- AlGaO3 (space group P21, #4), -0.75% uniaxial strain along [100]: PET-MAD-S 1.6 (machine-learned potential) volume 14 Å³/atom
- AgRb5Te3 (space group P-62m, #189), at 4 GPa: PBE+D3(BJ) mean electron effective mass 0.22 m_e
- Zn3Ga (space group Immm): DFT-PBE density of states within about 0.2 eV of the Fermi level 0.289 states/eV per atom, mean Fermi velocity 12.98 10⁵ m/s
- Al2Ta3Ti3C4 (space group P3m1, #156): DFT-PBE formation energy -0.7 eV/atom
- GaInSe2, two-dimensional structure, on the lattice of InGaS2: DFT-PBE (remark: doubtful) electron affinity 4.0 eV
- AlScN2 (space group R-3m, #166): optB88-vdW calculated smallest direct gap 2.623 eV
- CuPt-ordered AlGaAs2: r2SCAN+D4 bulk modulus 76 GPa
- Ru2PbBaO6 (space group I-42m, #121): DFT (LDA) (remark: doubtful) volume 12 Å³/atom
- HfSi5C6 (space group R3, #146): GFN1-xTB (tight binding) volume 12 Å³/atom
- Nb5Mn5Si6 (space group P31m), at 2 GPa: PET-OMat-S (machine-learned potential) volume 14 Å³/atom
- rhombohedral perovskite AlBiO3: MACE-MPA-0 (machine-learned potential) volume 12 Å³/atom
- 2H delafossite copper(I) gallium oxide: MS2 volume 11 Å³/atom; vs observed: CuGaO2 (R-3m): volume 11.32 Å³/atom (diffraction)
- Ge8SSe7 (space group Pm, #6), -2.4% biaxial strain in the (001) plane: rev-vdW-DF2 lattice constant a 4.287 Å, lattice constant b 7.543 Å, lattice constant c 11.06 Å, density 5.414 g/cm³, mean distance to the nearest neighbour 2.548 Å, shortest distance from S to its first shell of neighbours 2.458 Å
- SnSiGe2 (space group Cm, #8), -3% biaxial strain in the (100) plane: GFN1-xTB (tight binding) volume 25 Å³/atom
- Ru2BaSrO6 (space group P4/mmm, #123): DFT-PBEsol volume 12 Å³/atom
- lead metaantimonate (space group P-31m, #162): DFT-PBEsol static dielectric constant 17
- Al2PAs (space group R3m, #160), -3% biaxial strain in the (0001) plane, other dimensions held: GFN1-xTB (tight binding) energy relative to the unstrained cell 21.97 meV/atom, mean in-plane stress, positive in tension -5.882 GPa
- NiCuRu2 (space group Pmmm, #47), +3% biaxial strain in the (001) plane: LAK density of states within about 0.2 eV of the Fermi level 0.942 states/eV per atom, mean Fermi velocity 3.813 10⁵ m/s
- GaAlPAs (space group Pm, #6): DFT-r2SCAN calculated band gap 1.7 eV
- C15 Ir2La, -1.5% biaxial strain in the (001) plane: DFT-PBE density 15.21 g/cm³, mean distance to the nearest neighbour 2.852 Å, shortest distance from Ir to its first shell of neighbours 2.694 Å, longest distance from Ir to its first shell of neighbours 2.739 Å, strain normal to the (001) plane 1.775 %
- Ni4Co3Ge4 (space group P3m1, #156): DFT-PBEsol formation energy -0.2 eV/atom
- tetragonal diplatinum silicide: DFT-PBE (remark: without LO-TO splitting) highest zone-center phonon frequency 319 cm-1
- Al5CuCo (space group Cm, #8), -1.2% uniaxial strain along [010]: MACE-MPA-0 (machine-learned potential) volume 14 Å³/atom
- zinc-blende tin monocarbide: DFT-PBEsol (remark: doubtful) mean electronic relative permittivity 10.32, long-wavelength refractive index (mean over directions) 3.212